Computed values

Compound & Space group & Theory & Remark & Result & expt. \\
\hline
Li4CuCl5 & P3m1 & HSE06 & - & theoretical direct gap E$_{g}$^dir 4.29 eV & - \\
Na3LiCo2O6 & P1 & r²SCAN & - & total magnetic moment per atom 0.00 Bohr magnetons per atom & - \\
Cs$_{2}$BaEuI$_{6}$ & P3, #143 & PBE & - & V/N 61.2 Å3/atom & - \\
RbFe2F6 & Pnma & r2SCAN+U & - & V/N 14.7 Å3/atom & volume 14.78 Å³/atom (296 K, diffraction) \\
pyrite-type IrS$_{2}$ & - & r²SCAN & the magnetic order is undecided & highest magnetic moment on any atom 0.19 Bohr magnetons; μ$_{0M}$ 0.17 T; magnitude of the spin polarisation P at the Fermi energy 23 %; energetic preference for ferromagnetism over the lowest-lying alternative ordering 0.0 meV per magnetic atom & - \\
Heusler Ni$_{2}$MnSb & Fm$\bar{3}$m, #225 & r2SCAN+rVV10 & - & total magnetic moment per atom 1.07 Bohr magnetons per atom & saturation moment per atom 0.8175 μB (low-temperature magnetization) \\
La$_{3}$WN$_{5}$ & I4/mcm, #140 & HSE06 & - & theoretical direct gap E$_{g}$^dir 1.60 eV & - \\
La$_{2}$NiAs$_{2}$ & Ibam, #72 & PBE & - & formation energy -1.17 eV/atom & - \\